- NbRuAs (F4̄3m, no. 216): MS2 calculated smallest direct gap 1.754 eV
- SiGe (P63mc), +1% biaxial strain in the (10-10) plane, other dimensions held: r2SCAN meta-GGA calculated smallest direct gap 0.925 eV
- KLiS (P4/nmm): LAK calculated smallest direct gap 3.993 eV
- LiHg2BSe4 (I-4), -1.5% biaxial strain in the (001) plane: PBE0 calculated smallest direct gap 2.367 eV, energy relative to the unstrained cell 2.492 meV/atom, mean in-plane stress, positive in tension -1.185 GPa
- Sc₂In₂Al₃N₇ (R3m, no. 160): revPBE0 calculated smallest direct gap 3.494 eV
- Zn2CdHgS3Se (Pm), +1.2% biaxial strain in the (001) plane: DFT (PBEsol) calculated smallest direct gap 0.506 eV
- SnSi5 (I-4m2), +3% uniaxial strain along [001]: revPBE0 calculated smallest direct gap 1.743 eV
- aluminum arsenide (AlAs), biaxial ε∥ = +0.75%, (110) plane: HSE06 hybrid DFT calculated smallest direct gap 2.727 eV [expt.: unstrained AlAs (zincblende, F-43m): smallest direct gap = 2.95 eV (300 K)]
- Y2In2GaN5 (R-3m), -2.25% biaxial strain in the (10-10) plane: r2SCANh calculated smallest direct gap 2.628 eV, energy relative to the unstrained cell 13.43 meV/atom, mean in-plane stress, positive in tension -8.053 GPa
- magnesium aluminate spinel (Fd3̄m, no. 227), uniaxial strain ε = +1% along [110]: DFT-LDA calculated smallest direct gap 5.410 eV
- aluminium chloride (AlCl₃) (R3̄, no. 148), external pressure of 3 GPa: rev-vdW-DF2 calculated smallest direct gap 5.427 eV
- CsAgH₂I₄ (I422, no. 97), in the CsKH₂I₄ lattice: TPSSh calculated smallest direct gap 1.724 eV
- In₂AlPSb₂ (Cm, no. 8), external pressure of 2 GPa: r2SCAN0 calculated smallest direct gap 2.025 eV
- Li2LaO6I (R-3), at 8 GPa: M05 calculated smallest direct gap 6.527 eV
- Lu₃ScS₈ (P1, no. 1): r2SCAN meta-GGA calculated smallest direct gap 2.217 eV
- Ba₂CuAgCd₂S₅ (Cm, no. 8): evGW0@PBEsol calculated smallest direct gap 1.790 eV
- AgAlTe2 (R-3m): HISS calculated smallest direct gap 1.783 eV [expt.: AgAlTe2 (I-42d): band gap = 2.35 eV]
- Cs₂KCo₃Se₆ (C2/m, no. 12), biaxial ε∥ = -2.4%, (100) plane: evGW0@r2SCAN calculated smallest direct gap 1.639 eV
- PbMgSnSe3 (Imm2): r2SCAN meta-GGA calculated smallest direct gap 1.123 eV
- high-temperature hexagonal barium aluminate, uniaxial strain ε = -1.5% along [0001]: B1WC calculated smallest direct gap 5.582 eV [expt.: unstrained BaAl2O4 (P63): band gap = 5.8 eV (approximate)]
- Sr₂CdSb₂ (Cmc2₁, no. 36): revM11 calculated smallest direct gap 5.133 eV
- barium stannate (BaSnO₃) (C2/m, no. 12), in the PbSnO₃ lattice: HSE06 hybrid DFT calculated smallest direct gap 4.189 eV [expt.: unstrained BaSnO3 (cubic perovskite, Pm-3m): smallest direct gap = 3.1 eV (single crystal, optical transmission)]
- GaB₂N₂P (I4̄m2, no. 119), biaxial ε∥ = +1.2%, (001) plane: DFT (PBEsol) calculated smallest direct gap 0.839 eV
- ordered PbSe₀.₈Te₀.₂ (R3̄m, no. 166): HSE06 hybrid DFT calculated smallest direct gap 0.857 eV
- Rb₃ClBr₂ (P3̄m1, no. 164), in the Cs₃ClBr₂ lattice: HSE06 hybrid DFT calculated smallest direct gap 5.105 eV
- ZrMoS₄ (Pm, no. 6): MN12-SX (remark: doubtful) calculated smallest direct gap 0.386 eV
- CsLi2BiBr6 (R-3): MS1 calculated smallest direct gap 3.741 eV
- cubic silicon nitride, biaxial ε∥ = +1%, (111) plane: WC calculated smallest direct gap 3.133 eV [expt.: unstrained Si3N4 (cubic spinel, Fd-3m): band gap = 4.8 eV (powder, soft X-ray absorption and emission spectroscopy)]
- GaPSSe₃ (P1, no. 1), biaxial ε∥ = +1.5%, (001) plane: HSE06 hybrid DFT calculated smallest direct gap 2.934 eV
- NaIn₂BiI₆ (R3, no. 146): HSE06 hybrid DFT calculated smallest direct gap 2.686 eV
- Sb₄Se₃ (Pnma, no. 62): HSE06+D3(BJ) calculated smallest direct gap 1.921 eV
- InAl₄Sb₃As₂ (R3m, no. 160): WC calculated smallest direct gap 0.465 eV